DFT results

InGaBAlP4 in Pm, -3.6% uniaxial strain along [001]
functional: DFT (LDA)
volume: 18 Å³/atom

Sc2C in P-3m1
functional: DFT (r2SCAN)
remark: without LO-TO splitting
highest Γ-point phonon frequency: 475 cm⁻¹

ordered LiBeP0.5Sb0.5 in P4mm, on the lattice of Li2Be2PAs
functional: WC
theoretical lowest direct band-gap energy E_dir: 0.907 eV

NbCrSr2O6 in C2/m, +3% uniaxial strain along [010]
functional: DFT (r2SCAN)
remark: not the ground state
maximum site-projected spin moment: 2.483 μ_B
strain energy Es: 8.753 meV per atom
longitudinal stress in uniaxial tension (+) or compression (−): 7.605 GPa

In2Al4P5Bi in P3m1
functional: DFT-PBEsol
density of states N(E) averaged over approximately EF ± 0.4 eV: 0.081 states/eV per atom
Hill-averaged shear modulus GH: 30.58 GPa
VRH Young's modulus: 79.87 GPa
elastic constant C11: 113.7 GPa
elastic constant C12: 50.54 GPa
elastic constant C13: 38.91 GPa

VW2HfC4 in P4/mmm
functional: DFT (r2SCAN)
density of states N(E) averaged over approximately EF ± 0.2 eV: 0.441 states/eV per atom

CaPdAg4 in F-43m, -1% biaxial strain in the (111) plane
functional: DFT-PBEsol
volume: 18 Å³/atom

Cu2Ti3 in I4/mmm, on the lattice of Zr3Cu2
functional: DFT (r2SCAN)
mean NN distance: 2.816 angstrom
avg. 1NN shell distance (Ti site): 3.078 angstrom

ordered Mg0.25Cd0.5Hg0.25S0.5Se0.5 in Pm
functional: r2SCAN+D4
Cd3HgS2Se2–Mg3HgS2Se2 mixing energy (Pmm2 endmembers as reference): 1.235 meV per atom

AlZnTa in P4/nmm
functional: DFT-PBEsol
bulk resistivity × MFP, c direction: 22.17 10⁻¹⁶ Ω m²

AlCuPt2 in P4/mmm
functional: MACE-MPA-0 (machine-learned potential)
remark: without LO-TO splitting
highest Γ-point phonon frequency: 249 cm⁻¹

FeSi-type RuSi in P2_13, +0.5% uniaxial strain along [110]
functional: hybrid DFT (HSE06)
theoretical lowest direct band-gap energy E_dir: 0.869 eV
strain energy Es: 0.341 meV per atom
longitudinal stress in uniaxial tension (+) or compression (−): 1.688 GPa
measured: unstrained RuSi (P213): band gap 0.31 eV (activated resistivity)